* C14 FeBe₂: PBE calculated energy band gap 0.00 eV; vs observed: band gap = 0 eV (a metal, no gap)
* Sr₃Er₂O₆ (strontium erbium oxide) (#167): HSE06 (remark: 4f levels left out) calculated energy band gap 5.17 eV
* CsRbK2O2 (Pmn21): HSE06 calculated energy band gap 3.58 eV
* GeC₄F₂ (#4): HSE06 calculated energy band gap 0.00 eV
* Cs₂TaO₂N (#63): HSEsol calculated energy band gap 3.66 eV
* wurtzite zinc(II) oxide: r2SCAN calculated energy band gap 1.24 eV; vs observed: band gap = 3.4 eV (wurtzite, 300 K)
* Sr₂LaSbO₆ (#148): r2SCANh calculated energy band gap 5.54 eV
* RbLiCd₃S₄ (rubidium lithium cadmium sulfide) (#8): HSE06 calculated energy band gap 2.62 eV
* CsKRh2Te4 (R-3m): r2SCAN calculated energy band gap 0.81 eV
* sodium hydrogen selenide (#40): HSE06 calculated energy band gap 3.70 eV
* Tl2Mn3Se4 (C222): HSE06 calculated energy band gap 2.09 eV
* intermetallic BaMgCoIn₄ (#123): r2SCAN calculated energy band gap 0.00 eV
* mercury oxide (#40): rev-vdW-DF2 calculated energy band gap 1.44 eV; vs observed: HgO (Pnma): band gap = 2.15 eV (300 K)
* Rb3K7S5 (C2): HSE06 calculated energy band gap 3.13 eV
* Gd5Mo2O12 (C2/m): r2SCAN calculated energy band gap 0.39 eV
* CsHgSb (cesium mercury antimonide) (#187): HSEsol calculated energy band gap 0.00 eV
* Ba4PrMn3O12 (R-3m): r2SCAN (remark: 4f levels left out) calculated energy band gap 0.00 eV
* Cu₂MgTiO₄ (copper magnesium titanium oxide) (#12): HSE06 calculated energy band gap 2.06 eV
* Sr₂InTa₃O₁₁ (strontium indium tantalum oxide) (#176): HSE06 calculated energy band gap 5.60 eV
* CaNi₂Si (calcium nickel silicide) (#194): r2SCAN calculated energy band gap 0.00 eV
* Rb₂LuInBr₆ (rubidium lutetium indium bromide) (#1): HSE06 calculated energy band gap 3.87 eV
* CuScS₂ (copper scandium sulfide) (#122): r2SCANh calculated energy band gap 1.98 eV; vs observed: CuScS2 (P3m1): band gap = 2.05 eV (powder, diffuse reflection spectroscopy)
* Fr₂TiF₆ (francium titanium fluoride) (#166): HSE06 calculated energy band gap 7.31 eV
* CoMn₃Te₄ (cobalt manganese telluride) (#111): HSE06 calculated energy band gap 1.54 eV